Computed values

[MACE-MPA-0 (machine-learned potential)] ordered Ba0.5Sr0.5ZrO3 in P4/mmm, tetragonal: formation energy = -3.37 eV per atom
[LAK] hexagonal NiMg2 (remark: doubtful: it includes the strain energy of another functional's geometry): formation energy = -0.07 eV per atom [experiment: formation enthalpy = -36.3 kJ/mol (calorimetry)]
[DFT (PBE)] Li3SI in R3, rhombohedral: formation energy = -1.28 eV per atom
[DFT (PBEsol)] CuNi4Co2Fe in Pmm2, orthorhombic: formation energy = 0.01 eV per atom
[PBE+D3(BJ)] ordered Mg0.5Cd0.5Te in P-4m2, tetragonal: formation energy = -0.57 eV per atom
[MACE-MPA-0 (machine-learned potential)] Y2GaN3 in P3m1, trigonal: formation energy = -1.08 eV per atom
[SevenNet-0 (machine-learned potential)] ScGaAl2O6 in R3: formation energy = -2.86 eV per atom
[DFT (PBEsol)] Zn5MgSTe5 in P3m1, trigonal: formation energy = -0.48 eV per atom
[DFT (r2SCAN)] CdV2O6 in Fm-3m: formation energy = -2.07 eV per atom
[r²SCAN+D3(BJ)] PtSnSSe3 in Pm, monoclinic: formation energy = -0.47 eV per atom
[vdW-DF-C09] Nb3HfO8 in Pmmm, orthorhombic (remark: doubtful: it includes the strain energy of another functional's geometry): formation energy = -3.00 eV per atom
[DFT (PBE)] BiAlSr2O6 in P4/mmm, tetragonal: formation energy = -2.15 eV per atom